WC run on Cd3 Mg3 Se2 Te4 in P3m1, No. 156, In_Cd (site 1 of 3), 1-in-9 replacement (remark: doubtful) finished: total spin magnetic moment of the cell = 0.322 Bohr magnetons, maximum local spin moment = 0.048 Bohr magnetons
HSE06 hybrid DFT run on BaAg₂InSe₄ (barium silver indium selenide) in I4̄2m, No. 121, (100) surface, d_slab = 10.8 Å finished: calculated band gap = 0.0 eV
DFT (PBEsol) run on hexagonal gadolinium oxysulfide in P3̄m1, No. 164, (101̄1) surface, d_slab = 11.8 Å finished: surface energy γ = 1.6 J/m^2
HSE06 hybrid DFT run on Sb1 Sc1 Te3 in Pnma, No. 62, (010) surface, d_slab = 4.2 Å finished: E_vac − E_CBM = 4.2 eV
MS-PBEl run on ditantalum silicide (Ta₂Si) in Pnma, No. 62, (100) surface, d_slab = 16.8 Å (remark: doubtful: it includes the strain energy of another functional's geometry) finished: surface energy γ = 3.3 J/m^2
r2SCAN meta-GGA run on intermetallic Hf₂NbAl in Cmcm, No. 63 finished: DOS within ~0.2 eV of E_F = 0.748 states/eV per atom
DFT (PBEsol) run on intermetallic TiV₂Cr in P4/mmm, No. 123, (110) surface, d_slab = 4.1 Å finished: surface energy γ = 2.5 J/m^2
mTASK run on InSiS3 in C2/m, sheet, 2 layers finished: E_vac − E_VBM = 6.5 eV
HISS run on intermetallic CrAl₃ in I4/mmm, No. 139, Mn_Cr, 1-in-8 replacement finished: DOS within ~0.4 eV of E_F = 0.205 states/eV per atom, spin polarisation near the Fermi level = -2.26 %, total spin magnetic moment of the cell = 0.123 Bohr magnetons, maximum local spin moment = 4.046 Bohr magnetons
r2SCAN meta-GGA run on Rb2ReFCl5 in I4mm, neutral Re vacancy, 36-atom cell finished: total spin magnetic moment of the cell = 5 Bohr magnetons, maximum local spin moment = 1.137 Bohr magnetons
DFT (PBEsol) run on intermetallic Ti₃WRu₂, (110)-oriented film, ca. 9 Å thick, outermost ruthenium exchanged for platinum finished: vacuum work function = 4.6 eV
PET-MAD-S 1.6 (machine-learned potential) run on KIn₂F₇ (potassium indium fluoride) in Cmmm, No. 65 finished: volume per atom = 15 Å3/atom [expt.: KIn2F7 (P21/m): volume 14.44 Å³/atom (diffraction)]
HISS run on Ba4Au3 in C2/m finished: calculated band gap = 0.0 eV
PET-OMAD-S (machine-learned potential) run on VMo₂B₂ (vanadium molybdenum boride) in P4/mbm, No. 127, (101) surface, d_slab = 6.9 Å finished: surface energy γ = 3.7 J/m^2
r2SCAN meta-GGA run on FeB-type titanium monoboride, (110) surface, d_slab = 6.8 Å finished: DOS within ~0.2 eV of E_F = 0.600 states/eV per atom
B1WC run on potassium copper oxide KCuO in I4/mmm, #139, K-site Rb, substitution level 1/12 finished: calculated max. energy gap near E_F = 2.733 eV, calculated E_gap (HOMO-LUMO) = 2.733 eV
HSE06 hybrid DFT run on intermetallic Pt₅Ag₃ in Cm, No. 8, V_Pt⁰ (site 1 of 3), 32-atom simulation cell, Pt-rich chemical potentials (remark: doubtful: it includes the strain energy of another functional's geometry) finished: formation energy E_f = 1.3 eV
DFT-LDA run on ZnBi₂F₁₂ (zinc bismuth fluoride), V_Bi⁰ in a sheet, vs. pure elements, 30 atoms/cell (remark: doubtful: it includes the strain energy of another functional's geometry) finished: formation energy E_f = 13.0 eV
r2SCAN meta-GGA run on intermetallic FeCoNi, (001)-oriented film, ≈11-Å-thick layer, indices in the ordered crystal's lattice basis finished: DOS within ~0.2 eV of E_F = 0.798 states/eV per atom, spin polarisation near the Fermi level = -60.31 %, maximum local spin moment = 3.128 Bohr magnetons
r2SCAN meta-GGA run on VMoGe₄ (vanadium molybdenum germanide) in Cmme, No. 67 finished: compression modulus = 161 GPa
r2SCAN meta-GGA run on LiBaP (lithium barium phosphide) in P6₃/mmc, No. 194, V_Li⁰, 24-atom host supercell finished: mean outward displacement of first-shell atoms from the defect site = 0.134 Å, maximum displacement of a host atom from its unrelaxed position = 0.134 Å
r2SCAN meta-GGA run on intermetallic FePt₃Ni₃ in R3m, No. 160, (112̄0) surface, d_slab = 4.0 Å finished: DOS within ~0.2 eV of E_F = 0.813 states/eV per atom, spin polarisation near the Fermi level = -61.55 %, maximum local spin moment = 3.263 Bohr magnetons
r2SCAN meta-GGA run on Heusler FeCo₂Ge, Ru_Ge, 1-in-8 replacement finished: length of lattice vector a = 5.730 Å, ⟨d⟩ from the doped site to its 8 NNs = 2.486 Å, atomic volume change ΔΩ/Ω_0 = 1.410 %
PET-MAD-S 1.6 (machine-learned potential) run on ordered PtPd₅As₀.₅P₀.₅ in I4/mmm, No. 139 finished: formation energy per atom = -0.3 eV/atom
r2SCAN meta-GGA run on La₂Ni₂O₅ (lanthanum nickel oxide) in C2/c, No. 15, Se_O (4-fold site), 1-in-20 replacement finished: total spin magnetic moment of the cell = 8 Bohr magnetons, maximum local spin moment = 1.592 Bohr magnetons
r2SCAN meta-GGA run on ordered In₀.₂₅Ga₀.₇₅P₀.₅Sb₀.₅ in R3m, No. 160, Ga_P⁰ (site 2 of 2), vs. pure elements, 32 atoms/cell finished: formation energy E_f = 1.6 eV
r2SCAN meta-GGA run on Sc₈Te (scandium telluride) in P6̄2m, No. 189, (101̄0) surface, d_slab = 21.7 Å finished: vacuum work function = 3.4 eV
r2SCAN meta-GGA run on intermetallic YScZnIn in F4̄3m, No. 216, V_In⁰, 32-atom host supercell finished: mean outward displacement of first-shell atoms from the defect site = -0.143 Å, maximum displacement of a host atom from its unrelaxed position = 0.393 Å
HSE06 hybrid DFT run on Cd3 Se1 Te2 in Cc, No. 9, (010) surface, d_slab = 20.2 Å finished: average distance from each atom to its closest neighbor = 2.703 Å, slab thickness between the outermost nuclei = 18.64 Å, shortest nearest-neighbor distance = 2.595 Å
DFT (PBEsol) run on Mg₂FeTaO₆ (magnesium iron tantalum oxide) in R3, No. 146, V_Ta⁰, vs. pure elements, 40 atoms/cell (remark: not the ground state) finished: formation energy E_f = 10.3 eV
HSE12s run on intermetallic Mo₆CoAg in Pm3̄, No. 200, Ag_Co⁰, 32-atom host supercell finished: DOS within ~0.4 eV of E_F = 0.572 states/eV per atom, spin polarisation near the Fermi level = 1.28 %
r2SCAN meta-GGA run on Ru2Co3Ni2 in R3m, (11-20) surface, 6.4 Å film finished: magnetic moment per atom = 1.2 Bohr magnetons per atom